- wurtzite ZnS [P63mc], -1.2% uniaxial strain along [11-20]: HSE06+BSE index of refraction at 589 nm (excitons included) 2.601 [experiment: unstrained ZnS (zincblende, F-43m): refractive index 2.4 (300 K)]
- CaO [Pm-3m]: HSE06+BSE index of refraction at 589 nm (excitons included) 2.208 [experiment: CaO (lime, Fm-3m): refractive index 1.84 (average index)]
- cubic CsPN₂ [No. 227]: HSE06+BSE index of refraction at 589 nm (excitons included) 2.288
- tetragonal Mg₄ZnO₅ [No. 139], (001) plane strained biaxially by +2.4%: HSE06+BSE index of refraction at 589 nm (excitons included) 1.911
- GaAl2N3 [P63mc], +0.5% biaxial strain in the (0001) plane: HSE06+BSE index of refraction at 589 nm (excitons included) 2.273 [experiment: GaAl2N3 (alloy, P63mc): refractive index 2.211 (film, along c, prism coupling at 632.8 nm)]
- orthorhombic HfSi₂GeO₈ [No. 35]: G0W0+BSE index of refraction at 589 nm (excitons included) 1.941
- cubic Mg₆SnO₈ [No. 225]: HSE06+BSE index of refraction at 589 nm (excitons included) 1.817
- cubic CsCdCl3 [Pm-3m]: G0W0+BSE index of refraction at 589 nm (excitons included) 1.849 [experiment: CsCdCl3 (P63/mmc): refractive index 1.737 (at 589 nm, in the basal plane, grain immersion in white light)]
- rhombohedral Ga₃AlO₆ [No. 148]: HSE06+BSE index of refraction at 589 nm (excitons included) 2.017
- Mg3ZnO4 [C2/m], at 1.5 GPa: HSE06+BSE index of refraction at 589 nm (excitons included) 1.921
- monoclinic AlB₃N₄ [No. 6], -1.5% strain along [001], no Poisson relaxation: HSE06+BSE index of refraction at 589 nm (excitons included) 2.346
- GaSiCN [P3m1]: HSE06+BSE index of refraction at 589 nm (excitons included) 2.565
- ScAl3N4 [Amm2], -1.6% uniaxial strain along [010]: HSE06+BSE index of refraction at 589 nm (excitons included) 2.392
- monoclinic LaLuY₂O₆ [No. 6], -0.5% strain applied along the [100] axis: HSE06+BSE index of refraction at 589 nm (excitons included) 2.149
- monoclinic Li₂Ga₂S₃Se [No. 5]: HSE06+BSE index of refraction at 589 nm (excitons included) 2.483
- Sr2GeO4 [I4/mmm], +1.5% biaxial strain in the (001) plane: HSE06+BSE index of refraction at 589 nm (excitons included) 2.052
- trigonal SnGeSiO₆ [No. 149]: G0W0+BSE index of refraction at 589 nm (excitons included) 1.950
- monoclinic Ba₂CdB₂O₆ [No. 12], +1% strain applied along the [010] axis: G0W0+BSE index of refraction at 589 nm (excitons included) 1.875
- α-Ga2O3 [R-3c], +3% biaxial strain in the (10-10) plane: HSE06+BSE index of refraction at 589 nm (excitons included) 2.080 [experiment: Ga2O3 (R-3c): refractive index 2.01 (film, 269 nm, at 633 nm, spectroscopic ellipsometry)]
- GaAl3N4 [P-43m], -0.75% biaxial strain in the (001) plane: G0W0+BSE index of refraction at 589 nm (excitons included) 2.239
- monoclinic CdAlSiN₃ [No. 4], (100) plane strained biaxially by -1.5%: HSE06+BSE index of refraction at 589 nm (excitons included) 2.275
- B1 AlN, (001) plane strained biaxially by +0.5%: HSE06+BSE index of refraction at 589 nm (excitons included) 2.392 [experiment: unstrained AlN (wurtzite, P63mc): refractive index 2.15 (300 K, infrared)]
- cubic AlAs, (111) plane strained biaxially by -1%: HSE06+BSE index of refraction at 589 nm (excitons included) 3.325 [experiment: unstrained AlAs (sphalerite, F-43m): refractive index 3.2 (at 540 nm)]
- trigonal Ba₂H₃Br [No. 164], [112̄0]–[11̄00] shear strain: +4.5%: G0W0+BSE index of refraction at 589 nm (excitons included) 2.170